* Pt₂Al₃ (P3̄m1): r2SCAN+D3(BJ) formation enthalpy -1.07 eV per atom; vs observed: formation enthalpy = -475 kJ/mol (quoted from the de Boer and Pretorius compilations)
* Hf3TaBi2P2 (P3m1): SCAN+rVV10 formation enthalpy -0.72 eV per atom
* Ga₂SnPbSe₂ (R3m): r2SCAN+rVV10 (remark: doubtful: the cells may differ in a second way, such as a distortion that only some of them made, so their differences needn't come from the stated change) formation enthalpy -0.29 eV per atom
* HfYB₄ (Pmmm): optB88-vdW (remark: doubtful: it includes the strain energy of another functional's geometry) formation enthalpy -0.82 eV per atom
* Ba₃LaO₄ (C2/m): SevenNet-0 (machine-learned potential) formation enthalpy -2.68 eV per atom
* HfMo₂Si₂C₅ (P3m1): LDA formation enthalpy 0.16 eV per atom
* FeRu3 (C2/m): LDA (remark: not the ground state; doubtful: it includes the strain energy of another functional's geometry) formation enthalpy 0.19 eV per atom
* Cd₂Hg₂SeTe₃ (R3m): r2SCAN formation enthalpy -0.39 eV per atom